Calculated properties

Ni₂Co₂GeSi₃ (Pm), -1% biaxial strain parallel to (001) / GGA-PBE / volume: 12.3 Å³/atom
Mo₂W₂S₃Se₅ (P3m1), -3% biaxial strain parallel to (0001) / PBE+D3(BJ) / calculated band gap: 0.65 eV
rutile TiO2 (P42/mnm), at 4.5 GPa / GGA-PBE (remark: doubtful) / lowest optical phonon at the zone centre (negative if imaginary): 80.47 cm⁻¹
SnMoS₄, free-standing 2D crystal / rev-vdW-DF2 / work function: 5.86 eV
TiSO₅ (Pnma) / GGA-PBEsol / longest distance from S to its first shell of neighbours: 1.482 Å
SnZrSr₂O₆ (I4/m), -2.4% biaxial strain parallel to (100) / MACE-MPA-0 (machine-learned potential) / energy relative to the unstrained cell: 15.40 meV/atom / mean in-plane stress, positive in tension: -7.609 GPa
calcium peroxide (I4/mmm), lattice fixed to that of SrO₂ / vdW-DF-cx / mean electron effective mass: 1.04 m_e
AlInCdO₄ (R3m), uniaxially strained by -1.5% along [0001] / GGA-PBEsol / lattice constant a: 3.336 Å / lattice constant c: 26.53 Å / density: 6.198 g/cm³ / mean distance to the nearest neighbour: 1.986 Å / shortest distance from In to its first shell of neighbours: 2.170 Å / longest distance from In to its first shell of neighbours: 2.207 Å
GaInY₂O₆ (P6̄m2), pressurized to 1.5 GPa / GGA-PBE / change in volume: -0.977 %
CoIrRuW (Pmmm), +1.5% [100] uniaxial strain, lateral dimensions fixed / MACE-MPA-0 (machine-learned potential) / lowest optical phonon at the zone centre (negative if imaginary): 108.6 cm⁻¹
TiZrSr₂O₆ (P4mm) / r2SCAN+rVV10 (remark: doubtful) / mean electron effective mass: 0.73 m_e
iron trigallide (P4₂/mnm), +2.4% biaxial strain parallel to (001) / GGA-PBEsol / volume: 15.9 Å³/atom; vs experimental value: unstrained FeGa3 (P42/mnm): volume 16.07 Å³/atom (diffraction)
NaCl-type potassium iodide / r2SCAN+D3(BJ) / volume: 43.1 Å³/atom; vs experimental value: volume 44.09 Å³/atom (diffraction)
ZnCd₃N (Pm3̄m) / BLYP (remark: without LO-TO splitting) / highest zone-center phonon frequency: 355 cm-1
Al₂Ti₄CN (P3̄m1) / WC / volume: 13.3 Å³/atom
Cr₂ZnO₂Se₂ (Cm), magnetic moments reversed on every other (010) plane / PBEsol+U / largest spin moment on one atom: 3.026 μB